Simulation summary

ScY2MgC (P4/mmm, No. 123); OFR2; ΔHf: -0.36 eV atom⁻¹
TiAgKF6 (P312, No. 149); LDA; calculated lowest direct bandgap: 2.522 eV
NaCaP (P4/nmm); rSCAN; hole effective mass mh* harmonically averaged over directions: 3.095 m_0
Ti3GeTe8 (P2, No. 3); MACE-MPA-0 (machine-learned potential); B0: 45 GPa
hexagonal diamond Si, -2% biaxial strain in the (11-20) plane; r²SCAN (remark: doubtful: the gap is so narrow that the bands may be crossed or inverted); calculated bandgap energy: 0.10 eV; vs experiment: unstrained Si (4-layer polytype, P63/mmc): band gap = 1.2 eV (optical transmission)
MgBa3O (Pm-3m, No. 221); PBEsol; cell volume per atom: 33.2 A^3/atom
SnTi2Zr2Sb (I4mm, No. 107); PBEsol; lowest optical phonon frequency at Γ (imaginary shown as negative): 90.75 cm⁻¹
AlMnAgTe3 (P1, No. 1); optB86b-vdW; net magnetic moment μ: 0.00 μ_B/atom
Al4TaY (F-43m, No. 216); HISS; electronic density of states near the Fermi level (within about 0.2 eV): 0.161 states/eV per atom
SnIr2MnSc2 (P-3m1, No. 164); v2-sregTM; electronic density of states near the Fermi level (within about 0.2 eV): 0.404 states/eV per atom; spin polarisation near the Fermi level: 26.03 %; highest spin moment of any atom: 3.696 μ_B
Cd2SeTe (P3m1); PBEsol (remark: without LO-TO splitting); highest optical phonon frequency at Γ: 190 cm⁻¹
SbNO (Cc); HSE06; lowest optical phonon frequency at Γ (imaginary shown as negative): 123.8 cm⁻¹
CdFeCs2C6N6 (Fm-3m, No. 225), at 2 GPa; HSE06; calculated lowest direct bandgap: 6.008 eV
IrAsTe (Pmn21, No. 31), +1% biaxial strain in the (100) plane; r²SCAN; lowest optical phonon frequency at Γ (imaginary shown as negative): 98.19 cm⁻¹
ordered Al2CS0.5Se0.5 (I-4, No. 82), +3.6% shear strain between [100] and [001]; r²SCAN; energy relative to the unstrained structure: 6.397 meV per atom; shear component of the stress tensor: 3.598 GPa
Ta2AsP (Imm2); HISS; cell volume per atom: 16.2 A^3/atom
ordered Cs0.5Rb0.5MgP (P4mm, No. 99); r²SCAN; average electron effective mass: 0.44 m_0
ordered TiPtNiIn0.5Al0.5 (P-4m2, No. 115); HSE06; electronic density of states near the Fermi level (within about 0.2 eV): 0.509 states/eV per atom
Al2AsBi (I-42d, No. 122); LDA; cell volume per atom: 26.2 A^3/atom
LaCu2P2 (P-3m1); PET-MAD-S 1.6 (machine-learned potential); cell volume per atom: 18.4 A^3/atom
InCuMgTeS2 (Cm, No. 8); r²SCAN; Te–neighbour distance averaged over the 4 closest atoms: 2.661 angstrom; S–neighbour distance averaged over the 4 closest atoms: 2.460 angstrom
γ-Ge3N4; r²SCAN (remark: without LO-TO splitting); highest optical phonon frequency at Γ: 853 cm⁻¹; vs experiment: highest zone-centre phonon = 856 cm⁻¹ (powder, Raman spectroscopy)
Al6AgTi (P4/mmm, No. 123); HSE06 (remark: without LO-TO splitting); highest optical phonon frequency at Γ: 314 cm⁻¹
2H-CuAlO2 (P63/mmc); PBEsol; lowest optical phonon frequency at Γ (imaginary shown as negative): 72.46 cm⁻¹; orientation-averaged phonon thermal conductivity at 300 K: 59.46 W/m·K; κL (⊥ c, 300 K): 52.45 W/m·K; c-axis lattice thermal conductivity at 300 K: 73.48 W/m·K; isotropic average of the lattice thermal conductivity tensor at 300 K in the absence of isotopic disorder: 60.27 W/m·K; vs experiment: CuAlO2 (delafossite, R-3m): thermal conductivity = 3.5 W/(m K) (298 K, bulk material), thermal conductivity = 3.5 W/(m K) (298 K)
KHBr2 (R-3m, No. 166); PBEsol (remark: doubtful: two programs disagree under PBEsol); S-wave velocity of the polycrystalline material: 0.818 km s⁻¹; Debye temperature from elastic wave velocities: 83.89 K
ordered ZnS0.5Te0.5 (P3m1, No. 156), +2.4% biaxial strain in the (11-20) plane; HISS; calculated lowest direct bandgap: 1.255 eV; energy relative to the unstrained structure: 10.12 meV per atom; direction-averaged in-plane stress σip (positive for tension): 2.774 GPa
ZrLuGe (P4/nmm, No. 129), on the lattice of ScZrGe; HSE06; electronic density of states near the Fermi level (within about 0.2 eV): 0.437 states/eV per atom
Pt3Au5 (P4/mmm, No. 123); MACE-MPA-0 (machine-learned potential); B0: 165 GPa
ordered Zr2Si0.75Ge0.25 (P422, No. 89); r²SCAN+rVV10; cell volume per atom: 19.4 A^3/atom
Zr3Ge3Ta2C2 (Fmmm, No. 69); r²SCAN+SOC; ΔHf: 0.38 eV atom⁻¹
Ru2Si3 (P-3m1, No. 164); PBEsol; cell volume per atom: 13.9 A^3/atom; vs experiment: Ru2Si3 (P-4c2): volume = 13.47 Å³/atom (diffraction)
YLa2Al (I-4m2, No. 119); r²SCAN; density: 5.495 g/cm^3; mean distance to the closest neighbouring atom: 3.450 angstrom; unit-cell parameter a: 4.879 angstrom; cell parameter along the c axis: 9.997 angstrom; Al-site bond length averaged over the 12 nearest neighbours: 3.478 angstrom